compound  symmetry  system  measured  functional  remark  result
fcc Ni (110) surface  -  6.2 Å film  work function = 5.04 eV (fcc, single crystal, (110) face, photoemission)  DFT (PBE)  -  E_vac − EF 4.53 eV
cubic BaF2  Fm-3m  (111) surface, 14.5 Å film  -  HSE06 hybrid DFT  -  CBM depth below vacuum 0.98 eV
rutile TiO2 (100) surface  -  13.8 Å film  TiO2 (P42/mnm): ionisation energy = 7.67 eV (single crystal, (110) face, UPS work function plus XPS valence-band edge)  DFT (PBE)  -  ionization potential 7.62 eV
Zr4CN3  R-3m  neutral N-on-C antisite defect, 32-atom cell, from the pure elements  -  MACE-MPA-0 (machine-learned potential)  -  E_form -1.66 eV
Ti-Co-Cu compound Ti2CoCu  P21/m  (010) slab, 9.0 Å film  -  DFT (PBEsol)  -  E_vac − EF 3.20 eV
PtNiTe2  R3m  (11-20) surface, 5.8 Å film  -  DFT (PBEsol)  -  density of electronic states g(E) within roughly 0.2 eV on either side of the Fermi level 0.669 states/eV per atom
α-PbO2-type GeO2  -  Ag incorporated on the Ge sublattice, 1 in 8  -  DFT (PBEsol)  -  a-axis lattice constant 4.358 Å; lattice parameter b 5.420 Å; length of lattice vector c 4.831 Å; average distance from the impurity site to the 6 nearest atoms 2.038 Å; ΔV_atom/V_atom 3.318 %
W-Mo compound WMo2  P-3m1  (10-10) slab, 15.4 Å film  -  PET-MAD-S 1.6 (machine-learned potential)  -  surface formation energy 3.30 J m-2
NbMoCN  R3m  Sb incorporated on the Mo sublattice, 1 in 7  -  DFT (PBE)  doubtful  substitutional energy 3.63 eV
ordered Si0.875Ge0.125  P-43m  -  -  DFT (PBEsol)  -  volume 20.4 Å³/atom
BiSbSe2Te  R3m  -  -  revPBE+D3(BJ)  -  E_f -0.25 eV per atom
alpha-quartz SiO2 (0001) surface  P3121  7.3 Å film  SiO2 (quartz, P3121): mean surface energy = 0.78 J/m² (powder)  r2SCAN meta-GGA  doubtful: it includes the strain energy of another functional's geometry  surface formation energy 2.57 J m-2
tantalum tin sulfide (TaSnS2)  P63/mmc  neutral S vacancy, 32-atom cell, from the pure elements  -  PET-MAD-S 1.6 (machine-learned potential)  -  E_form 4.10 eV
cadmium chloride (CdCl2)  -  neutral Cl vacancy in a sheet, under +0.8% of biaxial strain in its plane, 36-atom cell  -  PBE+D4  doubtful  CBM depth below vacuum 4.76 eV
HfSnGe2O8  I-4m2  -  -  DFT (PBEsol)  -  bulk modulus K 200 GPa
gallium niobium oxide (GaNbO4)  C2/m  (100) slab, 6.0 Å film  -  DFT (PBEsol)  -  average nearest-neighbor distance 1.890 Å; film thickness measured between the outermost atomic centers 4.228 Å; minimum distance between any two atoms 1.840 Å
ordered Zr0.5Ti0.5N  P4/mmm  neutral N vacancy (next to 4 Ti and 2 Zr), 32-atom cell, from the pure elements  -  PET-MAD-S 1.6 (machine-learned potential)  -  E_form 2.76 eV
ordered In0.4Ga0.4Al0.2P0.2As0.8  Cm  -  -  DFT (PBEsol)  -  volume 24.2 Å³/atom
ordered W0.5Mo0.5SeTe  P3m1  -  -  PBE+D3(BJ)  -  a-axis lattice constant 3.387 Å; length of lattice vector c 13.26 Å
C11b Hf2Cu (001) surface  -  5.6 Å film  -  DFT (PBE)  -  average nearest-neighbor distance 2.743 Å; film thickness measured between the outermost atomic centers 3.148 Å; minimum distance between any two atoms 2.743 Å
copper manganese selenide (CuMnSe2)  R-3m  (11-20) slab, 7.4 Å film  -  DFT (PBE)  -  surface formation energy 0.47 J m-2
ordered Sn0.5Si0.5O2  P-421m  neutral Si vacancy, 24-atom cell  -  DFT (PBE)  -  mean outward displacement of first-shell atoms from the defect site 0.148 Å; maximum displacement of a host atom from its unrelaxed position 0.208 Å
Si3N4  -  (0001) film, about 7 Å thick, with As for the outermost N  -  DFT (PBEsol)  -  ionization potential 5.35 eV
copper thallium tin phosphide (CuTlSn2P4)  C2  -  -  DFT (PBE)  -  calculated band-gap energy 0.00 eV
lithium arsenide (Li3As)  Fm-3m  (110) slab, 19.5 Å film  -  TPSS  -  ionization potential 3.96 eV
hafnium zirconium titanium nitride (HfZr2Ti3N6)  Cm  S incorporated on the N sublattice (next to 1 Hf, 3 Ti and 2 Zr), 8.33% S  -  DFT (PBEsol)  -  density of electronic states g(E) within roughly 0.4 eV on either side of the Fermi level 0.373 states/eV per atom
MoTe2  P21/m  sheet, 1 layer  -  DFT-LDA  -  density of electronic states g(E) within roughly 0.2 eV on either side of the Fermi level 0.269 states/eV per atom
Fe3CoPdNi  Amm2  (010) surface, 7.1 Å film  -  PET-OMat-S (machine-learned potential)  -  surface formation energy 2.12 J m-2
Y2Sc3InN6  Cm  -  -  PET-OMAD-S+D3(BJ) (machine-learned potential)  -  volume 12.1 Å³/atom
MnFe  Pm-3m  (110) surface, 5.9 Å film  -  r2SCAN meta-GGA  -  density of electronic states g(E) within roughly 0.2 eV on either side of the Fermi level 0.935 states/eV per atom; spin polarisation near the Fermi level -8.02 %; largest local magnetic moment (spin contribution) 3.243 μB
Sc3InN4  Pmmm  Cd substituting for In, 1 in 4  -  DFT (PBEsol)  doubtful  calculated maximum gap around the Fermi energy 0.466 eV
ordered MgSe0.5Te0.5  P-6m2  -  -  DFT (PBE)  -  a-axis lattice constant 4.051 Å; length of lattice vector c 6.696 Å; calculated density 4.452 g/cc; average nearest-neighbor distance 2.853 Å; mean bond length at the Se site for 6-fold coordination 2.829 Å